Simulation summary

Sc4Pd2CuIn (R-3m), neutral Sc-on-Cu antisite, 32-atom cell by DFT-PBEsol → density of states within about 0.4 eV of the Fermi energy 0.925 states/eV per atom
monoclinic PdTi4S8 (C2/m), Br-on-S substitution (site 1 of 3), 1 out of 16 by TM (remark: doubtful: it includes the strain energy of another functional's geometry) → substitution energy E_sub 0.1 eV
rhombohedral NbTa7C8 (R-3m), Cl-on-C substitution (site 1 of 4), 4.17% Cl-doped by r2SCAN-L → density of states within about 0.4 eV of the Fermi energy 0.322 states/eV per atom
wurtzite ZnO (P63mc), Rh substituting for Zn, 1 in 18 by SevenNet-0 (machine-learned potential) → substitution energy E_sub 2.9 eV
tetragonal In2ZnRh4Fe (P4/mmm) by DFT-PBEsol → density of states within about 0.4 eV of the Fermi energy 0.451 states/eV per atom, spin polarisation in the vicinity of the Fermi level -43.58 %, Hill-averaged shear modulus GH 74.33 GPa, Young's modulus (Voigt–Reuss–Hill average) 197.7 GPa, elastic constant C11 308.5 GPa, elastic constant C12 113.0 GPa
BaYb2NiO5 (Immm), (100) surface, 3.7 Å film by PBEsol+SOC → surface energy per unit area 1.1 J/m2
orthorhombic Pb2SrF6 (001) (Immm), 6.2 Å thin film by rev-vdW-DF2 (remark: doubtful: it includes the strain energy of another functional's geometry) → surface energy per unit area 0.4 J/m2
GaPO2S2 (P1), Sb substituting for S (site 1 of 2), 1 in 12 by hybrid DFT (HSE06) → substitution energy E_sub 2.2 eV
monoclinic Hg2Mg2SeS3 (Pm) by DFT (r2SCAN) → incompressibility 56 GPa
Mo2S3Te (Pmc21), sheet, 3 layers by r2SCAN+rVV10 (remark: doubtful) → workfunction 6.1 eV
monoclinic CaSrBa2Se4 (P2/m) by DFT-PBEsol → calculated E_gap 1.8 eV
1T-hafnium diselenide (P-3m1), ultrathin sheet, 1-layer by DFT (LDA) → CBM depth below vacuum 5.2 eV
HfZrTi2Ge2 (Fmm2) by PBEsol+DMFT → calculated E_gap 0.0 eV
monoclinic Au2Pd6Pt (100) (C2/m), 8.3 Å thin film by r2SCAN+SOC → surface energy per unit area 1.7 J/m2
Y2Si2O7 (P21/m), Cr substituting for Si (site 2 of 2), 1 in 8 by hybrid DFT (HSE06) → substitution energy E_sub 3.6 eV
alpha-cristobalite GeO2 (P41212) by GW (G0W0@r2SCAN) → calculated largest gap near EF 6.425 eV, calculated HOMO-LUMO gap 6.425 eV; vs measured: GeO2 (rutile, P42/mnm): band gap = 4.68 eV (10 K, optical absorption)
tetragonal CuUBa2O6 (100) (I4/m), 8.5 Å thin film by DFT (r2SCAN) → calculated E_gap 0.6 eV
trigonal InAu2PdCo (P3m1), neutral In-on-Au antisite defect (11-fold site), 30 atoms per supercell, pure elements as reference by r2SCAN+rVV10 (remark: doubtful: it includes the strain energy of another functional's geometry) → formation energy -0.1 eV
stannite copper zinc germanium selenide (I-42m), Al-on-Zn substitution, 1 out of 4 by DFT (LDA) (remark: doubtful: it includes the strain energy of another functional's geometry) → substitution energy E_sub -0.1 eV
monoclinic Al5Cu7Zr (C2), neutral Cu-site vacancy (site 1 of 3), supercell size: 26 atoms by hybrid DFT (HSE06) → density of states within about 0.4 eV of the Fermi energy 0.258 states/eV per atom
ScRu2P2 (I4/mmm), (100) surface, 7.9 Å film by DFT (r2SCAN) → surface energy per unit area 2.1 J/m2
tetragonal Ta2ZrSi2 (101) (P4/mbm), 9.3 Å thin film by DFT (r2SCAN) → average nearest-neighbor distance ⟨dNN⟩ 2.559 Å, slab thickness d between the centres of the outermost atoms 8.516 Å, separation of the closest pair of atoms 2.405 Å
trigonal In3Fe2Hf3 (P31m), Cd-on-In substitution, 1 out of 9 by HSE12 → density of states within about 0.4 eV of the Fermi energy 0.493 states/eV per atom
orthorhombic GaPt2Sc2 (Immm) by hybrid DFT (HSE06) → calculated E_gap 0.0 eV
monoclinic PtY2Si (001) (P21/m), 21.9 Å thin film by DFT-PBEsol → calculated E_gap 0.0 eV
Pt2AlIn2 (Cm) by DFT-PBEsol → cell volume per atom 19 Å³ per atom
monoclinic SnCu4GeTe6 (Cm) by DFT (r2SCAN) → density of states within about 0.4 eV of the Fermi energy 0.186 states/eV per atom, ΔE_mix vs. Cm Cu2SnTe3 and Cm Cu2GeTe3 2.662 meV atom⁻¹
orthorhombic AlCu3Ti2 (100) (Cmmm), 8.3 Å thin film by DFT (r2SCAN) → net magnetization 0.4 μB per atom
orthorhombic CaBaO2 (Pnma), Y-on-Ba substitution, 1 out of 8 by DFT-PBEsol → substitution energy E_sub 0.3 eV
tetragonal RuCr3 (P4/mmm) by TM (remark: doubtful: it includes the strain energy of another functional's geometry) → E_f 0.1 eV/atom
rhombohedral NiCo3Ir (11-20) (R3m), 7.7 Å thin film by BEEF-vdW → calculated E_gap 0.0 eV
trigonal Ga3InN2As2 (11-20) (P3m1), 3.6 Å thin film by DFT (r2SCAN) → CBM depth below vacuum 3.4 eV